compound; space group; case; lab value; method; result
RbLaSe4; #125; -; -; r2SCAN+rVV10; V/N 29.9 A^3/atom
Zr8C5; #166; -; -; DFT (r2SCAN); V/N 16.1 A^3/atom
Mg2HgZn2Se5; Cmc21; temperature: 600, bands: hse06, carriers: holes, doping: 19; -; perturbation theory (r2SCAN); ε_∞ (AMSET input) 5.9
Zn3V2O8; Cmce; -; -; Boltzmann equation in r2SCAN; "proportion of κ_L due to wave-like phonon tunnelling at 300 K (Boltzmann equation, r2SCAN) 16.72 %; anisotropy factor κ_lat(max)/κ_lat(min) at T = 300 K from the BTE with the r2SCAN meta-GGA 1.26; lattice thermal conductivity along the least conductive direction at 300 K (r2SCAN) 3.05 W m⁻¹ K⁻¹; average phonon broadening relative to mode frequency at 300 K from the BTE with the r2SCAN functional 3.87 %; average lattice thermal conductivity at 300 K from the Boltzmann transport equation with r2SCAN 3.32 W m⁻¹ K⁻¹"
NbW; #65; -; -; DFT (r2SCAN); formation energy per atom -0.04 eV/atom
Fe2Co3Ge; #164; -; -; DFT (r2SCAN); "calculated density 8.62 g/cm3; energy relative to competing phases 5 meV/atom; energy of cohesion 4.77 eV/atom; total DOS at the Fermi energy 0.17 per eV per atom"
BaAu2GeS4; #23; -; -; r2SCAN+rVV10; max. principal κ_L (300 K, BTE, r2SCAN) 2.43 W m⁻¹ K⁻¹
AlGeTe3; R-3; -; -; r2SCAN with the gap of HSE06, with independent particles; "film k at 193 nm 2.61; film refractive index at 193 nm 1.81"
Hf5NbC6; #12; -; -; DFT (r2SCAN); bulk elastic modulus 258 GPa
rock salt InN; #225; -; InN (P63mc): band gap 0.7 eV (photoluminescence); hybrid DFT (HSE06); calculated E_gap 0.96 eV
Al4SiO8; #2; -; Al4SiO8 (2:1 mullite, Pbam): density 3.125 g/cm³ (298 K, X-ray diffraction); DFT (r2SCAN); "calculated density 3.47 g/cm3; energy relative to competing phases 47 meV/atom; energy of cohesion 6.41 eV/atom"
L21 ScNi2Al(221) surface; -; spin-paired calculation; -; DFT (r2SCAN); workfunction 3.60 eV